Experimentally, ZrI3 (P63/mcm) has a volume of 37.78 Å³/atom (diffraction). At the r2SCAN+D4 level, ZrI3 (Pmmn) shows a volume of 39.8 Å³ per atom.
At the r2SCAN level, orthorhombic Ca3SnS4 (Pmn2_1) shows a formation energy of -1.94 eV per atom.
According to PBE, orthorhombic UMoB4 (Cmmm) has a volume of 10.4 Å³ per atom.
At the r2SCAN+rVV10 level, hexagonal Zr2S3 (P6_3/mmc) shows a formation energy of -1.76 eV per atom.